rhombohedral KYF₂I₂ (space group R3m), free-standing 2D crystal, 3 layers thick by HSE06 → theoretical band-gap energy 0.00 eV
orthorhombic WPtPd (space group Imm2) by PBE → theoretical band-gap energy 0.00 eV
tetragonal BaClBr (100) (space group P4/nmm), d_slab = 12.3 Å by PBE0@PBE → theoretical band-gap energy 6.72 eV
wurtzite Si₀.₅Ge₀.₅ (101̄0) (space group P6₃mc), slab thickness 16.9 Å, H-passivated by HSE06@PBE → theoretical band-gap energy 1.25 eV; vs experimental value: Si0.5Ge0.5 (alloy, amorphous): optical gap 1.45 eV (film, hydrogenated a-Si,Ge:H, about 50 at.% Ge, glow discharge, Tauc plot)
3R-TaS2 (space group R3m), sheet, 4 layers by revPBE → theoretical band-gap energy 0.00 eV
LiC (space group Immm), (010) surface, 12.0 Å film by HSE06 → theoretical band-gap energy 4.00 eV
rhombohedral moly disulfide, free-standing 2D crystal, 3 layers thick by HSE06@PBE → theoretical band-gap energy 1.50 eV
bcc elemental iron by r2SCAN → theoretical band-gap energy 0.00 eV; vs experimental value: band gap 0 eV (a metal, no gap)
VTaSe4 (space group Cmmm), (100) surface, 8.7 Å film by PBEsol → theoretical band-gap energy 0.00 eV
cubic ordered Zn₀.₇₅Cd₀.₂₅O (space group Pm3̄m) by r2SCAN (remark: doubtful: the gap is so narrow that the bands may be crossed or inverted) → theoretical band-gap energy 0.09 eV; vs experimental value: Zn0.75Cd0.25O (alloy, P63mc): band gap 2.46 eV (film, near-band-edge luminescence)
tetragonal Nb₂TaCN₂ (space group I4mm) by LDA → theoretical band-gap energy 0.00 eV
HfO2 (space group Pca21) by HSE06@PBE → theoretical band-gap energy 6.30 eV; vs experimental value: HfO2 (phase not stated): band gap 5.8 eV (approximate value)
rhombohedral ordered Mg₀.₅Zn₀.₅Se (112̄0) (space group R3m), d_slab = 6.1 Å by HSE06 → theoretical band-gap energy 3.29 eV
beta-NaFeO2-type zinc germanium dinitride by HSE06@PBE → theoretical band-gap energy 2.93 eV; vs experimental value: band gap 3.2 eV (powder, diffuse reflectance at room temperature)
rhombohedral CsLuS₂ (112̄0) (space group R3̄m), d_slab = 4.0 Å by HSE06@PBE → theoretical band-gap energy 3.92 eV
rhombohedral HfZr₂Se₆ (space group R3̄) by PBE0@PBE → theoretical band-gap energy 1.55 eV